DFT results

Task: estimate the r2SCAN result for iron indium oxide (Fe2InO4) (C2/m).
Answer: ρ 5.84 g/cc, decomposition energy ΔE_d (compound minus competing phases) 43 meV atom⁻¹ and energy of cohesion 4.94 eV atom⁻¹

Task: estimate the r2SCAN result for tantalum rhenium oxide (TaReO6) (P1).
Answer: ρ 7.09 g/cc and energy of cohesion 6.33 eV atom⁻¹

Task: estimate the HSE06 result for KTlWO4 (P212121).
Answer: theoretical band gap E_g 5.06 eV

Q: What does HSE06 give for calcium gallium nitride (Ca3Ga2N4) (C2/c)?
A: The theoretical minimum direct band gap is 3.18 eV.

Q: What does r2SCAN give for zirconium germanide (ZrGe2) (Cmcm)?
A: The ω_log is 19.5 meV and the r2SCAN product λ⟨ω²⟩ of EPC constant and mean square phonon frequency is 141 meV².

Q: What does r2SCAN give for LaIrP (I41md)?
A: The volume per atom is 20.7 Å^3/atom.

Task: estimate the r2SCAN result for rubidium thallium iodide (RbTlI4) (I4mm).
Answer: volume per atom 48.0 Å^3/atom

Task: estimate the r2SCAN result for potassium lithium tantalum oxide (KLiTa2O6) (P4mm).
Answer: E_f -2.89 eV atom⁻¹

Task: estimate the r2SCAN result for potassium yttrium copper oxide (KY2CuO4) (P-3m1).
Answer: E_f -2.80 eV atom⁻¹

Q: What does r2SCAN+rVV10 give for lithium beryllium aluminum telluride (LiBe2AlTe4) (I-4)?
A: The magnetization M is 0.00 Bohr magnetons per atom.

Task: estimate the r2SCAN result for intermetallic Mg2HfRu2 (I4/mmm).
Answer: ρ 8.44 g/cc, decomposition energy ΔE_d (compound minus competing phases) 84 meV atom⁻¹, energy of cohesion 4.81 eV atom⁻¹ and DOS at E_F 0.70 per eV per atom

Q: What does r2SCAN+rVV10 give for intermetallic ScZnGa (P63mc)?
A: The solar absorptivity of a planar surface is 45 %, the plasmonic quality factor −ε_1/ε_2 at 1550 nm is 0.00, the reflectance (1550 nm) is 55 % and the ΔR between polarizations at 1550 nm is 1 points.

Q: What does r2SCAN, of the electrons alone, at long wavelengths give for NiSi3P4 (I-42m)?
A: The RI is 4.002 and the optical anisotropy Δn is 0.123.

Q: What does PBEsol give for CaLaSi2H2 (Amm2)?
A: The theoretical band gap E_g is 0.00 eV.

Task: estimate the r2SCAN result for SrCa2Tl3 (P4/mmm).
Answer: volume per atom 30.3 Å^3/atom

Q: What does r2SCAN+rVV10 give for Bi2GeSe4 (R3m)?
A: The magnetization M is 0.00 Bohr magnetons per atom.

Task: estimate the HSE06 result for Ge(NH2)2 (Cmc21).
Answer: theoretical minimum direct band gap 1.95 eV

Task: estimate the r2SCAN result for lithium platinum cadmium hydride (LiPt3Cd2H) (P4/mmm).
Answer: ρ 13.90 g/cc, energy of cohesion 3.71 eV atom⁻¹ and DOS at E_F 0.257 per eV per atom

Q: What does a constant relaxation time in r2SCAN with spin-orbit coupling give for titanium selenide (TiSe3) (P21/m) (temperature: 600)?
A: The Seebeck coefficient α (no doping, 600 K) is -132 uV/K.

Q: What does r2SCAN give for ScMn2B4 (Immm)?
A: The ρ is 5.12 g/cc, the decomposition energy ΔE_d (compound minus competing phases) is 64 meV atom⁻¹, the energy of cohesion is 5.63 eV atom⁻¹ and the DOS at E_F is 0.28 per eV per atom.

Q: What does r2SCAN give for Lu2TeS2 (Immm)?
A: The optical dielectric constant is 6.44, the wavenumber of the softest optical phonon is 41 cm-1 and the maximum phonon frequency ω_max is 342 cm-1.

Q: What does HSE06 give for HBO2 (R-3m)?
A: The E_f is -1.24 eV atom⁻¹.
As measured, HBO2 (orthorhombic, form III, Pnma) has a formation enthalpy of -791 kJ/mol (298.15 K, solution calorimetry in water).

Q: What does r2SCAN give for protactinium iron antimonide (PaFeSb) (F-43m)?
A: The maximum local magnetic moment is 0.77 μ_B and the magnetization is 0.00 T.

Task: estimate the HSE06 result for KBi(CO3)2 (C2/c) (remark: without LO-TO splitting).
Answer: highest Γ-point phonon frequency 1526 cm-1